DFT results

With rSCAN, we obtain for SnMoSe4 (P3m1) (on the lattice of SnMoS4) a density of states within about 0.2 eV of the Fermi energy of 0.166 states/eV per atom.
Calculations on WNb (#65) (at 3 GPa) with PET-OMat-S (machine-learned potential) yield an atomic volume of 16.9 Å³/atom.
With DFT (PBEsol), we obtain for ScGaO3 (C2/m) (-1% uniaxial strain along [100]) a calculated E_gap of 3.47 eV.
Calculations on dhcp palladium (#194) (+3% biaxial strain in the (0001) plane, other dimensions held) with DFT (PBE) yield a calculated E_gap of 0.00 eV. Experiment gives unstrained Pd (Fm-3m) a band gap of 0 eV (a metal, no gap).
Calculations on ordered PbS0.5Se0.5 (#12) with PET-MAD-S 1.6 (machine-learned potential) (remark: without LO-TO splitting) yield a top zone-centre optical mode of 202 cm⁻¹.
With DFT (PBEsol), we obtain for a sheet of Re2Se3S a lattice parameter a of 6.501 Å, a unit-cell edge length b of 6.612 Å, a mean nearest-neighbour distance of 2.422 Å, a height difference Δz between the highest and lowest atoms of 3.605 Å, a d_min(Se–first shell) of 2.428 Å and a longest Se bond length in the first coordination shell of 2.617 Å.
With DFT (r2SCAN), we obtain for VW3GeSi7 (#44) (remark: doubtful: it includes the strain energy of another functional's geometry) an enthalpy of formation of -0.27 eV atom⁻¹.
Calculations on Lu2TaNbO8 (Immm) with DFT (PBEsol) yield a calculated minimum direct band gap of 2.399 eV.
Calculations on ordered AlP0.5As0.5 (#160) with DFT (PBE) yield a calculated minimum direct band gap of 2.104 eV.
With DFT (PBE), we obtain for Co3Fe (#12) an enthalpy of formation of 0.02 eV atom⁻¹.
Calculations on NbTlPb2O6 (#38) with DFT (PBEsol) yield an enthalpy of formation of -1.56 eV atom⁻¹.
Calculations on Ga2InSb3 (P3m1) with DFT (PBEsol) yield an atomic volume of 30.4 Å³/atom.
With Vashishta (force field), we obtain for 4H-silicon carbide (#186) (+2.4% uniaxial strain along [1-100], other dimensions held) (remark: without LO-TO splitting) a top zone-centre optical mode of 1015 cm⁻¹. Experiment gives unstrained SiC (3C (zinc blende), F-43m) a highest zone-centre phonon of 797.5 cm⁻¹ (292 K, FTIR reflectance).
With DFT (r2SCAN), we obtain for MgZnO2 (C2/m) an enthalpy of formation of -2.26 eV atom⁻¹.
With MACE-MPA-0 (machine-learned potential), we obtain for CdB2TiO6 (R-3) an elastic constant C44 of 41.84 GPa.
Calculations on cubic barium zirconate with GW (G0W0@PBE) yield a calculated E_gap of 4.51 eV. Experimentally, BaZrO3 (Pm-3m) has a band gap of 4.97 eV (powder, 295 K, diffuse reflectance).
With DFT (PBEsol), we obtain for NbMoPt4Si6 (Pm) (-0.5% uniaxial strain along [010]) a longest Si bond length in the first coordination shell of 2.721 Å and a strain averaged over the two transverse directions of 0.164 %.
With DFT (LDA), we obtain for Sn3N4 (I-43d) (at 20 GPa) a calculated E_gap of 1.27 eV. In experiments on Sn3N4 (Fd-3m) at ambient pressure, the band gap is 1.6 eV (powder, soft X-ray absorption and emission spectroscopy).
With DFT (PBEsol), we obtain for alpha-quartz silica (+2% uniaxial strain along [0001]) a lattice parameter a of 4.953 Å, a c lattice constant of 5.562 Å, a calculated density of 2.533 g cm⁻³, a mean nearest-neighbour distance of 1.621 Å, a d_min(O–first shell) of 1.621 Å and a longest O bond length in the first coordination shell of 1.625 Å. Measurements on unstrained SiO2 (P3221) find a = 4.914, c = 5.406 Å (diffraction). Measurements on unstrained SiO2 (β-quartz (low-temperature form, trigonal), P3121) find a density of 2.65 g/cm³ (293 K).
With DFT (LDA), we obtain for Cs2CrCl4 (cesium tetrachlorochromate(II)) (#139) an electronic density of states at the Fermi level N(EF) of 0.120 states/eV per atom, a spin polarization ratio near the Fermi energy of 100 % and a largest atomic spin magnetic moment of 3.735 Bohr magnetons.
Calculations on VMoSe4 (#7) (on the lattice of ZrVSe4) with SCAN yield a density of states within about 0.4 eV of the Fermi energy of 0.421 states/eV per atom, a spin polarization ratio near the Fermi energy of 88.66 % and a largest atomic spin magnetic moment of 1.892 Bohr magnetons.
With PET-OMat-S (machine-learned potential), we obtain for ScNbO4 (scandium niobate) (#31) (-3% uniaxial strain along [001]) an atomic volume of 11.8 Å³/atom.
With SevenNet-0 (machine-learned potential), we obtain for Sn2Rb2O3 (#166) (remark: without LO-TO splitting) a top zone-centre optical mode of 613 cm⁻¹.
With DFT (PBE), we obtain for Ti3Hf2CN4 (#160) (-2% biaxial strain in the (0001) plane) a lattice parameter a of 3.054 Å, a c lattice constant of 38.41 Å, a calculated density of 9.129 g cm⁻³, a mean nearest-neighbour distance of 2.163 Å, a d_min(N–first shell) of 2.131 Å and a longest N bond length in the first coordination shell of 2.265 Å.